DFT results

compound & symmetry & case & method & remark & result & measured \\
\hline
NbMoSe3Te & P3m1 & (0001) in-plane biaxial strain of -1% & rVV10 & - & density of electronic states g(E) within roughly 0.2 eV on either side of the Fermi level 0.568 states/eV per atom; strain energy per atom 2.437 meV per atom; average in-plane normal stress (+ tensile, − compressive) -1.685 GPa & - \\
HfGaAl & Pmma & - & HSE & - & density of electronic states g(E) within roughly 0.2 eV on either side of the Fermi level 0.356 states/eV per atom & - \\
MgYIr2In2 & P-3m1 & - & GGA-PBEsol & - & density of electronic states g(E) within roughly 0.2 eV on either side of the Fermi level 0.405 states/eV per atom; Voigt–Reuss–Hill shear modulus 29.42 GPa; modulus of elasticity (Hill average) 80.99 GPa; C11 197.6 GPa; C12 155.8 GPa; C13 70.48 GPa & - \\
Cu3Si2 & R-3m & - & HSE & - & density of electronic states g(E) within roughly 0.2 eV on either side of the Fermi level 0.237 states/eV per atom & - \\
PdCu2Ag & P4/mmm & in the unit cell of PdCu2In & GGA-PBEsol & doubtful & density of electronic states g(E) within roughly 0.2 eV on either side of the Fermi level 0.317 states/eV per atom & - \\
Sr2MnO2F2 & I4/mmm & in the unit cell of Sr2CuO2F2 & r²SCAN & - & density of electronic states g(E) within roughly 0.2 eV on either side of the Fermi level 0.332 states/eV per atom; electron spin polarization in an energy window around E_F -77.18 %; highest spin moment of any atom 2.976 Bohr magnetons & - \\
Ga4NP3 & Pmm2 & - & PBEsol+D3(BJ)+SOC & - & density of electronic states g(E) within roughly 0.2 eV on either side of the Fermi level 0.015 states/eV per atom & - \\
Sc2GaP & Cmcm & (001) in-plane biaxial strain of +0.5% & HSE & - & density of electronic states g(E) within roughly 0.2 eV on either side of the Fermi level 0.371 states/eV per atom; strain energy per atom 0.541 meV per atom; average in-plane normal stress (+ tensile, − compressive) 0.860 GPa & - \\
BaGeP & P-6m2 & - & GGA-PBEsol & - & density of electronic states g(E) within roughly 0.2 eV on either side of the Fermi level 0.486 states/eV per atom; Fermi-surface average of v_F 6.209 10⁵ m/s; Drude plasma energy ħω_p averaged over directions 4.815 eV; basal-plane Drude plasma energy ħω_p 5.345 eV; Drude plasma frequency for light polarized along c 3.523 eV; ⟨ρλ⟩ (orientational average) 16.13 10⁻¹⁶ Ω m² & - \\
SnGe & R-3m & +2% biaxial strain in the (0001) plane, other dimensions held & GAM & - & density of electronic states g(E) within roughly 0.2 eV on either side of the Fermi level 0.211 states/eV per atom; Fermi-surface average of v_F 4.536 10⁵ m/s; strain energy per atom 5.908 meV per atom; average in-plane normal stress (+ tensile, − compressive) 1.521 GPa & - \\
ZrNb3C3 & R3m & - & HSE12s & - & density of electronic states g(E) within roughly 0.2 eV on either side of the Fermi level 0.475 states/eV per atom & - \\
CsZn4BiAs2 & P4/mmm & at 1 GPa & r²SCAN & - & density of electronic states g(E) within roughly 0.2 eV on either side of the Fermi level 0.075 states/eV per atom & - \\
HfTi2Ga & Pmmm & - & GGA-PBEsol & - & density of electronic states g(E) within roughly 0.2 eV on either side of the Fermi level 1.195 states/eV per atom; Fermi-surface average of v_F 2.608 10⁵ m/s; Voigt–Reuss–Hill shear modulus 52.03 GPa; modulus of elasticity (Hill average) 136.1 GPa; Drude plasma energy ħω_p averaged over directions 4.368 eV; ⟨ρλ⟩ (orientational average) 9.077 10⁻¹⁶ Ω m² & - \\
Y3RuAl3Si2 & P-62m & - & SG4 & - & density of electronic states g(E) within roughly 0.2 eV on either side of the Fermi level 0.369 states/eV per atom; Voigt–Reuss–Hill shear modulus 73.72 GPa; modulus of elasticity (Hill average) 178.6 GPa; C11 174.3 GPa; C12 41.38 GPa; C13 78.48 GPa & - \\
PtCoO2 delafossite & - & +0.75% [0001]/[11-20] shear strain & HSE & - & density of electronic states g(E) within roughly 0.2 eV on either side of the Fermi level 0.063 states/eV per atom; strain energy per atom 0.162 meV per atom; τ 0.681 GPa & - \\
CaCu2Ga3 & P6/mmm & - & HISS & - & density of electronic states g(E) within roughly 0.2 eV on either side of the Fermi level 0.237 states/eV per atom & - \\
ScIrSn & F-43m & - & MS2 & - & density of electronic states g(E) within roughly 0.2 eV on either side of the Fermi level 1.071 states/eV per atom; Fermi-surface average of v_F 3.491 10⁵ m/s & - \\
Ni3Ag2Bi & P-6m2 & - & HSE & - & density of electronic states g(E) within roughly 0.2 eV on either side of the Fermi level 0.482 states/eV per atom & - \\
Rh2ZnMg & P4/mmm & - & WC & - & density of electronic states g(E) within roughly 0.2 eV on either side of the Fermi level 0.760 states/eV per atom; Fermi-surface average of v_F 4.417 10⁵ m/s & - \\
Hf2Mo & C2/m & - & r²SCAN & - & density of electronic states g(E) within roughly 0.2 eV on either side of the Fermi level 1.267 states/eV per atom; Fermi-surface average of v_F 3.576 10⁵ m/s; Drude plasma energy ħω_p averaged over directions 5.252 eV; ⟨ρλ⟩ (orientational average) 7.654 10⁻¹⁶ Ω m² & - \\
ScZrSnC & P-3m1 & - & HSEsol & - & density of electronic states g(E) within roughly 0.2 eV on either side of the Fermi level 0.358 states/eV per atom & - \\
YNiGe2 & Amm2 & - & GGA-PBEsol & - & density of electronic states g(E) within roughly 0.2 eV on either side of the Fermi level 0.511 states/eV per atom; Fermi-surface average of v_F 3.647 10⁵ m/s & - \\
MnPd2In & Fm-3m & P = 5 GPa & TPSS & - & density of electronic states g(E) within roughly 0.2 eV on either side of the Fermi level 0.461 states/eV per atom; Fermi-surface average of v_F 7.183 10⁵ m/s; electron spin polarization in an energy window around E_F -21.99 %; highest spin moment of any atom 3.869 Bohr magnetons & MnPd2In (Fm-3m) at ambient pressure: ordered moment = 4.3 μB (for Mn, by neutron diffraction) \\
Zn3Al5 & R-3m & - & HSE & doubtful & density of electronic states g(E) within roughly 0.2 eV on either side of the Fermi level 0.277 states/eV per atom & - \\